When KAsF6 (R-3) (+3% uniaxial strain along [0001]) is calculated with DFT (LDA), the theoretical band gap is 4.74 eV.

We ran CAM-B3LYP on Sc4La3BiO12 (P1) (+1% biaxial strain in the (001) plane) and found that its theoretical lowest direct bandgap is 7.657 eV.

When tetragonal CaCrMnP2 (I-4m2, tetragonal) ((100) plane strained biaxially by +1.5%) is calculated with DFT-HSE06, the mean atomic volume is 18.1 Å³ per atom.

When LiNbO3-type MgO3Ti (R3c, rhombohedral) ((10-10) plane strained biaxially by +1%) is calculated with optPBE-vdW, the strain energy per atom is 1.644 meV/atom and the direction-averaged in-plane stress σip (positive for tension) is 2.751 GPa.

When trigonal ILaPt (P-3m1, trigonal) ((0001) plane strained biaxially by +1.5%) is calculated with r²SCAN+D3(BJ), the lowest zone-centre optic mode frequency (negative when imaginary) is 41.72 cm^-1.

When monoclinic LiMnNaScSe4 (P2/m, monoclinic) is calculated with PBEsol+SOC, the electronic DOS in a window of about ±0.4 eV centered on the Fermi energy is 0.240 states/eV per atom, the largest on-site spin moment is 3.829 Bohr magnetons and the max. abs. orbital moment on a single atom is 0.025 Bohr magnetons.

We ran PET-MAD-S 1.6 (machine-learned potential) on orthorhombic I3In2Na (Immm, orthorhombic) and found that its mean atomic volume is 39.2 Å³ per atom.

When K2S2O5 (P21/m) (-0.75% biaxial strain in the (001) plane) is calculated with DFT-HSE06, the unit-cell edge length a is 6.941 angstrom, the b is 6.148 angstrom, the c-axis length is 7.781 angstrom, the crystallographic density Dx is 2.262 g/cm^3, the mean NN distance is 1.761 angstrom and the smallest first-neighbour distance of potassium is 2.709 angstrom. Experimentally, K2S2O5 (P21/m) has a = 6.921, b = 6.16, c = 7.537 Å (single crystal, 298 K, single-crystal X-ray diffraction, on the paper's own axes). Experimentally, unstrained K2S2O5 (P21/m) has a density of 2.3 g/cm³ (298 K).

We ran DFT-PBEsol on rhombohedral ordered Ge0.7Si0.3 (R3m, rhombohedral) ((11-20) plane strained biaxially by +0.8%) and found that its lowest zone-centre optic mode frequency (negative when imaginary) is 50.42 cm^-1.

When hexagonal C2GaInNb4 (P-6m2, hexagonal) is calculated with BEEF-vdW, the electronic DOS in a window of about ±0.2 eV centered on the Fermi energy is 0.463 states/eV per atom.

When tetragonal AgCl4In (I-4, tetragonal) (under 3 GPa) is calculated with DFT-HSE06, the theoretical lowest direct bandgap is 3.841 eV.

When SnGe9 (I-4m2) is calculated with DFT-PBEsol, the elastic stiffness c33 is 104.7 GPa, the elastic stiffness c44 is 50.87 GPa, the Poisson's ratio from the Hill-averaged bulk and shear moduli is 0.232, the Vickers hardness HV from an empirical formula is 6.241 GPa, the polycrystalline longitudinal sound velocity is 4.705 km/s and the S-wave velocity of the polycrystalline material is 2.779 km/s.